Calculations on Cu2InGaSe4 (space group I-4, tetragonal) (ε_biax = +0.75% in the (110) plane) with PBE yield a V/N of 24.3 A^3/atom.
With PBE+D3(BJ), we obtain for AlB3N4 (space group Imm2) (remark: doubtful) a b of 12.68 Å.
With PBE, we obtain for rocksalt ScAs (space group Fm-3m, cubic) (ε_biax = +2% in the (001) plane) (remark: without LO-TO splitting) an ω_max(Γ) of 242 cm⁻¹.
Calculations on BaSn2S3 (space group Cmcm, orthorhombic) with PBEsol yield a D(E) averaged from about 0.4 eV below to about 0.4 eV above EF of 0.324 states/eV per atom.
Calculations on ordered Sc0.25In0.75N (space group Pm-3m, cubic) (-1.2% uniaxial strain parallel to [111]) with PET-MAD-S 1.6 (machine-learned potential) yield a softest optical mode frequency at q = 0 (negative if unstable) of 129.7 cm⁻¹.
With LDA, we obtain for KLaTi2O6 (space group P4/mmm, tetragonal) (ε_biax = -1% in the (001) plane) a me* of 0.57 m_0.
Experiment gives AlAs (F-43m) a shear modulus of 42.4 GPa, a Young's modulus of 116 GPa, a Poisson's ratio of 0.3 (zincblende), a Vickers hardness of 5 GPa (zincblende) and a longitudinal speed of sound of 5.7 km/s (approximate, derived from GaAs/AlAs superlattice line frequencies with elastic model, along growth axis, Raman folded acoustic phonons). With MACE-MPA-0 (machine-learned potential), we obtain for zinc-blende AlAs (space group F-43m) a polycrystalline shear modulus in the Voigt-Reuss-Hill approximation of 35.30 GPa, a VRH Young's modulus of 93.10 GPa, a relative energy vs. the wurtzite polymorph of -0.32 meV atom⁻¹, a Poisson's ratio (Voigt–Reuss–Hill average) of 0.319, an empirically estimated Vickers hardness of 5.330 GPa and an isotropic aggregate VP of 6.055 km s⁻¹.
In the lab, Sr2GaSbO6 (I4/m) shows a density of 6.22 g/cm³ (tetragonal) and a = 5.54, c = 7.9 Å (B-site ordered tetragonal double perovskite, 300 K, laboratory powder XRD). With PBEsol, we obtain for tetragonal double perovskite Sr2GaSbO6 a crystallographic density Dx of 6.282 g cm⁻³, a mean nearest-neighbour (NN) spacing of 2.100 Å, a unit-cell edge length a of 5.527 Å, a c-axis lattice parameter of 8.008 Å and a min. NN distance for Ga of 1.974 Å.
With PBEsol, we obtain for TaNbO5 (space group Cmcm) (at 8 GPa) a V/N of 15.8 A^3/atom.
With PBEsol, we obtain for a sheet of WVS4 (-3% biaxial strain in its plane) a WF of 5.83 eV.
Calculations on GePb5C5Sn (space group Cm) (+3% biaxial strain in the (001) plane) with PBEsol yield an energy difference ΔE with respect to the unstrained lattice of 18.91 meV atom⁻¹ and a ⟨σ∥⟩ (tension positive) of 4.919 GPa.
With PET-OMat-S (machine-learned potential), we obtain for VW2N3 (space group R32, rhombohedral) (ε_biax = +1.2% in the (0001) plane) a V/N of 10.0 A^3/atom.
Calculations on rhombohedral In2O3 ([1-100]–[0001] shear strain: +1.5%) with PBEsol yield an energy difference ΔE with respect to the unstrained lattice of 0.523 meV atom⁻¹ and a tangential stress of 0.900 GPa.
Calculations on CrNb2N3 (space group I4/mmm, tetragonal) with PBE (remark: not the ground state) yield a V/N of 10.3 A^3/atom.
With PBEsol, we obtain for Sc2BiAlO6 (space group R3, rhombohedral) (+1% uniaxial strain parallel to [0001]) an energy difference ΔE with respect to the unstrained lattice of 0.532 meV atom⁻¹ and a uniaxial normal stress (compression negative) of 1.578 GPa.
Calculations on Ga2YN3 (space group Immm) with optB88-vdW yield a computed electronic band gap of 0.68 eV.
With optB88-vdW, we obtain for LaRu2Cd2B (space group P4/mmm, tetragonal) a D(E) averaged from about 0.2 eV below to about 0.2 eV above EF of 0.714 states/eV per atom.
With PBE+D3(BJ), we obtain for VNBr (space group P-3m1, trigonal) (using the TaNBr cell parameters) a computed electronic band gap of 0.00 eV.
Calculations on Sr2PdO3 (space group Immm, orthorhombic) with PBE yield a longest Sr–neighbour distance in the first coordination sphere of 2.704 Å.
With LDA, we obtain for WTiS2Se2 (space group P3m1) (remark: doubtful: it includes the strain energy of another functional's geometry) a heat of formation of -0.97 eV atom⁻¹.
Calculations on ordered W0.5Mo0.5S3 (space group P4/mmm, tetragonal) with PET-MAD-S 1.6 (machine-learned potential) (remark: without LO-TO splitting) yield an ω_max(Γ) of 465 cm⁻¹.
With RPBE, we obtain for BaSrIn4P4 (space group P-3m1, trigonal) (using the BaSrIn4As4 cell parameters) a computed electronic band gap of 0.00 eV.
With r2SCAN+D4, we obtain for Ga5Te3S2 (space group I4/mmm) a D(E) averaged from about 0.2 eV below to about 0.2 eV above EF of 0.333 states/eV per atom.
Calculations on Hf2CoNiSi2 (space group R3m, rhombohedral) (+1% uniaxial strain parallel to [0001]) with PBEsol yield a unit-cell edge length a of 4.038 Å, a c-axis lattice parameter of 20.00 Å, a crystallographic density Dx of 9.363 g cm⁻³, a mean nearest-neighbour (NN) spacing of 2.477 Å, a minimum distance from Ni to its nearest neighbors of 2.480 Å and a longest Ni–neighbour distance in the first coordination sphere of 2.507 Å.